First-principles data

At the HSE03 level, SiGe (space group Pmm2) shows a theoretical lowest direct band-gap energy E_dir of 1.023 eV.
At the PET-OMAD-S (machine-learned potential) level, ordered Si0.5Ge0.2Sn0.3 (space group R3m, No. 160) shows a B_0 of 63 GPa.
At the MACE-MPA-0 (machine-learned potential) level, ordered AgTa0.5Nb0.5O3 (space group R3, No. 146) shows a V/N of 12.7 Å³ per atom.
According to LDA, cubic BZO (+1% uniaxial strain along [111]) has a V/N of 14.4 Å³ per atom. As measured, unstrained BaZrO3 (Pm-3m) has a volume of 14.73 Å³/atom (diffraction).
According to MACE-MPA-0 (machine-learned potential), InCuSc2O4 (space group P-6m2, No. 187) has a wavenumber of the lowest-lying optical phonon at the Brillouin zone centre (negative if imaginary) of 36.19 cm^-1.
According to PBE, cadmium selenate (space group Cmcm, No. 63) has a lattice parameter a of 5.693 Å, a unit-cell parameter b of 8.684 Å, a cell parameter along the c axis of 7.369 Å, a density of 4.656 g/cm^3, an avg. NN distance r_NN of 1.767 Å and a smallest first-neighbour distance of cadmium of 2.261 Å.
According to optB88-vdW, WTi3Si4 (space group Pmm2) (-4.5% uniaxial strain along [001], other dimensions held) has a theoretical band gap of 0.00 eV.
According to PET-OMat-S (machine-learned potential), Mg4CuO5 (space group I4/mmm, No. 139) has a V/N of 9.6 Å³ per atom.